First-principles data

Within r2SCAN, rhombohedral CsBrF6 [R-3, No. 148] is found to have a compression modulus of 14 GPa.
cubic RuMn2Cr [Fm-3m, No. 225] was studied in r2SCAN, where its compression modulus equals 144 GPa.
monoclinic Zn2Sr2AsP2 [C2/m, No. 12] was studied in r2SCAN, where its compression modulus equals 59 GPa.
Within r2SCAN, cubic AlRuFeV [F-43m, No. 216] is found to have a compression modulus of 245 GPa.
Within r2SCAN+rVV10, tetragonal InTlTe2 [I4/mcm, No. 140] is found to have a compression modulus of 27 GPa. When it is measured, the bulk modulus is 19.4 GPa (tetragonal TlSe-type (B37), powder, high-pressure synchrotron XRD).
Within r2SCAN+rVV10, BaSrMnS3 [Pnma] is found to have a compression modulus of 48 GPa.
cubic Ni3TaSe4 [P-43m, No. 215] was studied in r2SCAN, where its compression modulus equals 44 GPa.
C3H2AgN3O3 [P21/c] was studied in r2SCAN+rVV10, where its compression modulus equals 35 GPa.
orthorhombic InAuBa3 [Fmmm, No. 69] was studied in r2SCAN, where its compression modulus equals 25 GPa.
Within r2SCAN, rhombohedral GeNb2O6 [R3m, No. 160] is found to have a compression modulus of 64 GPa.
Within r2SCAN, monoclinic CaP2S6 [C2/c, No. 15] is found to have a compression modulus of 26 GPa.
Within r2SCAN+rVV10, triclinic NbNaRb2S4 [P-1, No. 2] is found to have a compression modulus of 21 GPa.
Within r2SCAN+U, triclinic InMnO3 [P-1, No. 2] is found to have a compression modulus of 164 GPa.
Within r2SCAN, monoclinic Ni3Si4 [C2/m, No. 12] is found to have a compression modulus of 173 GPa.
η-Co2W4C was studied in r2SCAN, where its compression modulus equals 325 GPa.
Y2Pd2Sn [Immm] was studied in r2SCAN, where its compression modulus equals 99 GPa.